Calculated properties

According to mBEEF, trigonal Ti3C2N (P-3m1) (uniaxial [1-100] strain of +0.8%) has a computed VBM–CBM gap of 0.00 eV.
According to optB88-vdW, tetragonal ScPdIn5 (P4/mmm) has an atomic volume of 23.3 Å³ per atom.
According to r²SCAN, orthorhombic germanium dioxide (GeO2) (Ibam) (remark: without LO-TO splitting) has a highest phonon wavenumber at q = 0 (without LO–TO splitting) of 1052 cm^-1. In the lab, GeO2 (rutile, P42/mnm) shows a highest zone-centre phonon of 870 cm⁻¹ (single crystal, nonpolarized backscattering Raman).
According to HSE06+D3(BJ), triclinic As4O2SeS3 (P1) has a computed VBM–CBM gap of 1.57 eV.
According to GGA-PBEsol, trigonal Al3AsSb2 (P3m1) has a hole effective mass (harmonic mean over directions) of 0.182 m_e, a VRH shear modulus G of 31.22 GPa, a Young's modulus E in the Hill approximation of 79.46 GPa, a stiffness matrix element C11 of 104.5 GPa and a stiffness matrix element C12 of 36.68 GPa.
According to B3LYP, calcite-type scandium borate has a computed smallest valence-to-conduction band gap at the same k-point of 6.574 eV.
At the r²SCAN level, tetragonal Zn2GaPN4 (I-4) (+3% equibiaxial strain in (001), other strain components zero) shows a lowest q = 0 optical phonon frequency ν_opt (minus sign if imaginary) of 164.9 cm^-1.
At the HSEsol level, orthorhombic TaNb2Sb3 (Imm2) shows an atomic volume of 20.4 Å³ per atom.
At the r2SCAN+D3(BJ) level, CsNa2H3 (Immm) shows an atomic volume of 19.1 Å³ per atom.
At the DFT-LDA level, tetragonal PtCu2Al (P4/mmm) shows an atomic volume of 12.5 Å³ per atom.
According to PET-OMAD-S (machine-learned potential), orthorhombic ordered Sr3Si0.5Ge0.5O (Imm2) (pressure: 2 GPa) (remark: without LO-TO splitting) has a highest phonon wavenumber at q = 0 (without LO–TO splitting) of 376 cm^-1.
According to GGA-PBEsol, rhombohedral Cs4PI (R-3m) has an atomic volume of 53.7 Å³ per atom.
According to r²SCAN, tetragonal SrZn3Al (I4mm) has an a-axis length of 4.397 Å, a lattice parameter c of 10.61 Å, a mass per unit volume of 5.033 g/cm^3 and an avg. NN distance rNN of 2.735 Å.
At the HISS+SOC level, rhombohedral HgMg2S2Se (R3m) (remark: without LO-TO splitting) shows a highest phonon wavenumber at q = 0 (without LO–TO splitting) of 347 cm^-1.
According to HSE, α-tin selenide (uniaxial [100] strain of +1.6%) has a computed smallest valence-to-conduction band gap at the same k-point of 1.346 eV. As measured, unstrained SnSe (orthorhombic (GeS-type, Pnma)) has a smallest direct gap of 1.07 eV (single crystal, 20 K, photoreflectance).
According to HSE, orthorhombic K2Pt3Se4 (Fmmm) has a mass per unit volume of 6.683 g/cm^3, an avg. NN distance rNN of 2.720 Å, an a-axis length of 6.550 Å, a b of 11.32 Å, a lattice parameter c of 13.12 Å and a mean distance between the potassium site and the 15 closest atoms of 3.759 Å.
According to PET-MAD-S 1.6 (machine-learned potential), orthorhombic Cd2HgSSe2 (Cmc21) (remark: without LO-TO splitting) has a highest phonon wavenumber at q = 0 (without LO–TO splitting) of 265 cm^-1.
According to DFT-LDA, trigonal CGe2Si5 (P3m1) (under +2.25% shear between [11-20] and [1-100]) has an electronic density of states near the Fermi level (within about 0.2 eV) of 0.073 states/eV per atom, an energy relative to the unstrained structure of 1.758 meV atom⁻¹ and a tangential stress of 1.399 GPa.
At the HISS level, Cu2ZnGeS2Te2 (Fmm2) (at 4 GPa) shows an atomic volume of 21.5 Å³ per atom.
According to GGA-PBEsol, Co2C (Pnnm) has a mass per unit volume of 8.184 g/cm^3, an avg. NN distance rNN of 1.877 Å, an a-axis length of 4.300 Å, a b of 4.316 Å, a lattice parameter c of 2.840 Å and a mean distance between the cobalt site and the 3 closest atoms of 1.877 Å. When it is measured, the density is 7.67 g/cm³ (X-ray density) and a = 4.465 Å (powder, on the paper's own axes).
At the r²SCAN level, FeSi-type OsSi (P213) shows an a-axis length of 4.764 Å, a mass per unit volume of 13.41 g/cm^3 and an avg. NN distance rNN of 2.376 Å. In experiments on OsSi (P213), a = 4.729 Å (cubic FeSi type, 300 K) and the density is 13.71 g/cm³ (FeSi type).
At the GGA-PBEsol level, tetragonal ordered Mg0.75Zn0.25O (P4/nmm) (-1.5% biaxial strain parallel to (001)) shows an atomic volume of 9.3 Å³ per atom.
At the GGA-PBEsol level, trigonal RbLiZrF6 (P312) (in the unit cell of RbLiTiF6) shows a lowest q = 0 optical phonon frequency ν_opt (minus sign if imaginary) of 70.96 cm^-1, an orientationally averaged electronic relative permittivity εr,∞ of 2.094, a polarization-averaged long-wavelength refractive index of 1.447 and a birefringence Δn (ne − no) of -0.017.
At the GGA-PBEsol level, orthorhombic Ba6NaCd2In3 (Immm) shows a lowest q = 0 optical phonon frequency ν_opt (minus sign if imaginary) of 22.30 cm^-1.